Crystal & Symmetry & Case & Functional & Volume per atom [Å³/atom] & lab value \\
\hline
In (indium metal) & I4/mmm & at a pressure of 3 GPa & WC & 24.3 & In (I4/mmm) at ambient pressure: volume 25.49 Å³/atom (diffraction) \\
Te$_{2}$SeO$_{9}$ & P$\bar{3}$m1 & - & GGA-PBE & 13.6 & - \\
InSc$_{2}$YN$_{4}$ & P2/m & ε_[001] = +1%, uniaxial & PET-MAD-S 1.6 (machine-learned potential) & 12.6 & - \\
Zn$_{12}$FeV & Cmmm & - & GGA-PBE & 15.6 & - \\